Task: estimate the r2SCAN result for Ag4PtRh4Pd3 (#8).
Answer: V/N 15.2 A^3/atom

When Zr2Co (I4/mcm) is measured, the volume is 18.62 Å³/atom (diffraction).
Q: What does PBEsol give for Zr2Co (I4/mcm)?
A: The V/N is 17.6 A^3/atom.

Task: estimate the PBEsol result for In3SnBi (C2/m).
Answer: V/N 27.1 A^3/atom

Task: estimate the PBEsol result for K2TaNbO6 (Imm2).
Answer: V/N 12.7 A^3/atom

Task: estimate the PBEsol result for Pb2AgCu3Te6 (#1).
Answer: V/N 30.0 A^3/atom

Q: What does PBEsol give for NbRuRhAl (P4mm)?
A: The V/N is 14.3 A^3/atom.

Q: What does r2SCAN give for Zr6C2O (#58)?
A: The V/N is 16.7 A^3/atom.

Task: estimate the PBEsol result for Pd4Mg3As (#12).
Answer: V/N 15.4 A^3/atom

In experiments on Sn (I4/mmm), the volume is 29.51 Å³/atom (diffraction).
Q: What does PET-MAD-S 1.6 (machine-learned potential) give for bct Sn (#139)?
A: The V/N is 27.0 A^3/atom.

Q: What does PBEsol give for Sn2ZrHfS8 (#119)?
A: The V/N is 23.2 A^3/atom.

Q: What does r2SCAN+rVV10 give for Ga2Ni2ScLa (#164)?
A: The V/N is 18.1 A^3/atom.

Q: What does PBEsol give for PtFe5 (#166) (remark: not the ground state)?
A: The V/N is 14.4 A^3/atom.

Q: What does PBEsol give for Al4Cu2Co (#12)?
A: The V/N is 13.2 A^3/atom.

Q: What does r2SCAN give for Ga6Pt4La (#187)?
A: The V/N is 17.3 A^3/atom.

Task: estimate the r2SCAN result for InRh2Ba (#194).
Answer: V/N 25.9 A^3/atom

Task: estimate the PET-OMat-S+D3(BJ) (machine-learned potential) result for W4SnS10 (Cm).
Answer: V/N 18.6 A^3/atom

Task: estimate the PBEsol result for SrBa3O3 (#160).
Answer: V/N 29.4 A^3/atom

Q: What does PBEsol give for ZrLiCsF6 (#149)?
A: The V/N is 18.5 A^3/atom.

Task: estimate the PBEsol result for NiPt2Ir2 (#12).
Answer: V/N 13.8 A^3/atom

Q: What does r2SCAN give for Ba2PN3 (Cmcm)?
A: The V/N is 17.2 A^3/atom.

Q: What does SevenNet-l3i5 (machine-learned potential) give for AlGaRhRuTa2 (#38)?
A: The V/N is 15.5 A^3/atom.

Task: estimate the r2SCAN+rVV10 result for Ag2MgGeS4 (#82).
Answer: V/N 22.1 A^3/atom

Q: What does PBEsol give for CdRb4P2 (#166)?
A: The V/N is 39.2 A^3/atom.

Q: What does PBEsol give for Cu3Co3Ni5 (#8)?
A: The V/N is 10.6 A^3/atom.